r²SCAN predicts that Heusler Co2MnSb (Fm-3m) has a density of 9.18 g/cc, an energy relative to competing phases of -22 meV atom⁻¹, an atomisation energy per atom of 3.97 eV/atom and a density of states at the Fermi level of 0.20 per eV per atom.

r²SCAN predicts that Lu2CBr (P63/mmc) (remark: the crystal is unstable) has a reaction exothermicity with solid magnesium of 0.00 eV/atom.

In the lab, SrHfO3 (Pnma) shows a formation enthalpy of -1784 kJ/mol (298 K, Kubaschewski's thermochemical tables). r²SCAN gives tetragonal strontium hafnate a heat of formation of -3.65 eV/atom.

r²SCAN gives Ba2AlF7 (P4/nmm) a heat of formation of -4.05 eV/atom.